{"formula": "MgCdZn2O4", "sg": "Amm2", "xc": "PBEsol", "V/N [A^3/atom]": 13.5}
{"formula": "PtNiGeSi", "sg": "P2_1/m", "xc": "MACE-MPA-0 (machine-learned potential)", "V/N [A^3/atom]": 14.6}
{"formula": "Hf2TiS6", "sg": "C2/m", "xc": "PBE+D3(BJ)", "V/N [A^3/atom]": 20.5}
{"formula": "Gd2O3 (gadolinium oxide)", "sg": "R-3c", "measured": "Gd2O3 (Ia-3): volume = 15.70 Å³/atom (diffraction)", "xc": "PET-OMat-S (machine-learned potential)", "V/N [A^3/atom]": 15.6}
{"formula": "Na6CuAgO4", "sg": "R-3", "xc": "MACE-MPA-0 (machine-learned potential)", "V/N [A^3/atom]": 15.8}
{"formula": "NbVO5", "sg": "Pmn2_1", "xc": "PBE", "V/N [A^3/atom]": 13.5}
{"formula": "Zr2N", "sg": "P4_2/mnm", "xc": "PET-MAD-S 1.6 (machine-learned potential)", "V/N [A^3/atom]": 16.2}
{"formula": "Ag3SbO4", "sg": "P-43n", "xc": "r2SCAN", "V/N [A^3/atom]": 15.4}
{"formula": "RbFe2As2", "sg": "I4/mmm", "xc": "PBEsol", "V/N [A^3/atom]": 19.9}
{"formula": "MgCd3O4", "sg": "Pm", "xc": "r2SCAN", "V/N [A^3/atom]": 15.2}
{"formula": "Sr2TiSnO6", "sg": "P4mm", "xc": "MACE-MPA-0 (machine-learned potential)", "V/N [A^3/atom]": 13.1}
{"formula": "YLuHf4Zr2", "sg": "Pmm2", "xc": "MACE-MPA-0 (machine-learned potential)", "V/N [A^3/atom]": 24.4}
{"formula": "Pd4Ni2SnGe2", "sg": "Pm", "xc": "PBEsol", "V/N [A^3/atom]": 14.4}
{"formula": "SnSiGe2", "sg": "P-4m2", "xc": "GFN1-xTB (tight binding)", "V/N [A^3/atom]": 25.2}
{"formula": "Y2Hf2O7 (yttrium hafnate)", "sg": "C2/m", "xc": "SevenNet-0 (machine-learned potential)", "V/N [A^3/atom]": 16.5}
{"formula": "Zr2Ir", "sg": "I4/mcm", "xc": "optB88-vdW", "V/N [A^3/atom]": 20.3}
{"formula": "Mg2GeO2Se2", "sg": "Cm", "xc": "LDA", "V/N [A^3/atom]": 19.4}
{"formula": "ordered Mg0.5Zn0.5O", "sg": "P3m1", "xc": "MACE-MPA-0 (machine-learned potential)", "V/N [A^3/atom]": 12.3}
{"formula": "fluorite-type magnesium fluoride", "measured": "MgF2 (P42/mnm): volume = 10.87 Å³/atom (diffraction)", "xc": "PBEsol", "V/N [A^3/atom]": 10.0}
{"formula": "FeCoNi4B6", "sg": "Cm", "xc": "PBE", "V/N [A^3/atom]": 8.0}
{"formula": "MgZn2O3", "sg": "Ama2", "xc": "PBE+D3(BJ)", "V/N [A^3/atom]": 14.8}
{"formula": "Ir3Pt", "sg": "Pmmn", "xc": "MACE-MPA-0 (machine-learned potential)", "V/N [A^3/atom]": 14.6}
{"formula": "La4PN3", "sg": "Pm-3m", "xc": "PET-OMAD-S (machine-learned potential)", "V/N [A^3/atom]": 20.8}
{"formula": "LiSc", "sg": "C2/m", "xc": "PET-OMat-S (machine-learned potential)", "V/N [A^3/atom]": 21.4}